DFT results

Crystal, Symmetry, Case, Functional, Remark, net magnetization [μB per atom], lab value
tetragonal Fe2VNb(110) slab, No. 123, thickness t = 7.9 Å, DFT (LDA), doubtful, 0.22, -
cubic PuB12(001) slab, No. 225, thickness t = 3.7 Å, DFT-PBEsol, -, 0.37, -
trigonal Mo3CrC2N2(11-20) slab, No. 156, thickness t = 7.0 Å, DFT-r2SCAN, doubtful, 0.15, -
tetragonal In4Rh5Mn(110) slab, No. 123, thickness t = 6.7 Å, optB88-vdW, -, 0.41, -
AlB2-type CrB2(10-11) slab, No. 191, thickness t = 5.8 Å, TM, -, 0.09, -
quaternary Heusler SnCoRhMn, -, -, DFT (LDA), -, 1.24, "saturation moment per atom 1.208 μB (5 K, SQUID magnetometry)"
orthorhombic NiPt5(010) slab, No. 65, thickness t = 11.6 Å, DFT-PBEsol, -, 0.24, -
TiPt8, -, "(100) film, about 8 Å thick, with Ni for the outermost Pt", DFT-PBEsol, -, 0.28, -
FeCo2B4, Immm, -, DFT-HSE06, -, 0.55, -
trigonal Mn2PbO6, No. 162, -, DFT (LDA), not the ground state, 0.57, -
tetragonal TaFePb2O6(100) slab, No. 87, thickness t = 8.4 Å, DFT-PBEsol, not the ground state, 0.48, -
monoclinic Ni5Co(001) slab, No. 10, thickness t = 6.0 Å, PBEsol+SOC, -, 0.83, -